Compound; Space group; System; observed; Functional; Result
ordered In0.5Ga0.5P0.5As0.5; #160; -; -; PBE; "lattice parameter a 4.137 Å; c-axis length 40.72 Å; density 4.795 g/cc; mean nearest-neighbour distance 2.514 Å"
VPtTe4; #10; -; -; PBE+D3(BJ); "lattice parameter a 5.646 Å; cell parameter along the b axis 3.834 Å; c-axis length 6.849 Å; density 8.472 g/cc; mean nearest-neighbour distance 2.694 Å; ∠(a, c) of the conventional cell 90.88 °"
HgGeBr5Cl; -; sheet; -; PBEsol; "lattice parameter a 6.605 Å; cell parameter along the b axis 6.742 Å; mean nearest-neighbour distance 2.478 Å; thickness between the outermost atoms 3.020 Å"
monoclinic aluminium niobate; -; +2.4% uniaxial strain along [100]; AlNbO4 (C2/m): a = 12.156, b = 3.735, c = 6.489 Å (X-ray powder diffraction, on the paper's own axes); PBEsol; "lattice parameter a 12.44 Å; cell parameter along the b axis 3.737 Å; c-axis length 6.453 Å; density 4.287 g/cc; mean nearest-neighbour distance 1.865 Å; minimum first-shell distance around Nb 1.795 Å"
NiTl2O4; #62; -; -; PBE+U; "lattice parameter a 6.651 Å; cell parameter along the b axis 5.784 Å; c-axis length 11.14 Å"
pyrite-type ruthenium disulphide; #205; -1.5% uniaxial strain along [111]; "unstrained RuS2 (Pa-3): a = 5.611 Å (diffraction); unstrained RuS2 (laurite, Pa-3): density = 6.23 g/cm³ (calculated from X-ray cell)"; PBE; "lattice parameter a 5.633 Å; density 6.140 g/cc; mean nearest-neighbour distance 2.254 Å; minimum first-shell distance around Ru 2.348 Å; maximum distance from Ru to its first-shell neighbors 2.370 Å; strain averaged over the two transverse directions 0.412 %"
ε-indium(II) selenide; -; +1% biaxial strain in the (0001) plane; "unstrained InSe (P-6m2): a = 4.005, c = 16.64 Å (X-ray diffraction); unstrained InSe (rhombohedral, R3m): density = 5.53 g/cm³"; PBE+D3(BJ); "lattice parameter a 4.065 Å; c-axis length 16.43 Å; density 5.476 g/cc; mean nearest-neighbour distance 2.665 Å; minimum first-shell distance around Se 2.664 Å; maximum distance from Se to its first-shell neighbors 2.665 Å"
Ag2FBr; Pmmn; -; -; PBE; "lattice parameter a 3.903 Å; cell parameter along the b axis 5.485 Å; c-axis length 7.465 Å; density 6.539 g/cc; mean nearest-neighbour distance 2.547 Å"
tetragonal perovskite sodium tantalum oxide; -; -; "a = 5.508, c = 3.882 Å (tetragonal perovskite, powder, sol-gel, 50 nm crystallites, X-ray diffraction); NaTaO3 (Pnma): density = 7.127 g/cm³ (single crystal)"; PBE; "lattice parameter a 5.548 Å; c-axis length 3.987 Å; density 6.817 g/cc; mean nearest-neighbour distance 2.106 Å"
wurtzite cadmium(II) telluride; #186; -; a = 4.57, c = 7.47 Å (hexagonal), density = 5.9 g/cm³ (wurtzite, 300 K); PBEsol; "lattice parameter a 4.585 Å; c-axis length 7.520 Å; density 5.821 g/cc; mean nearest-neighbour distance 2.811 Å"
ZrO2; Pca21; -3% uniaxial strain along [010]; "ZrO2 (Pca21): a = 5.26, b = 5.068, c = 5.077 Å (diffraction, on the paper's own axes); unstrained ZrO2 (phase not stated): density = 5.8 g/cm³ (fused material)"; PBE; "lattice parameter a 5.377 Å; cell parameter along the b axis 4.950 Å; c-axis length 5.171 Å; density 5.948 g/cc; mean nearest-neighbour distance 2.061 Å; minimum first-shell distance around Zr 2.026 Å"
C54 TiSi2; Fddd; -; a = 4.8, b = 8.27, c = 8.55 Å (quoted from Rosenkranz and Frommeyer, on the paper's own axes), density = 4.08 g/cm³ (X-ray density, X-ray diffraction); PBE; "lattice parameter a 4.808 Å; cell parameter along the b axis 8.262 Å; c-axis length 8.583 Å; density 4.053 g/cc; mean nearest-neighbour distance 2.546 Å; minimum first-shell distance around Ti 2.563 Å"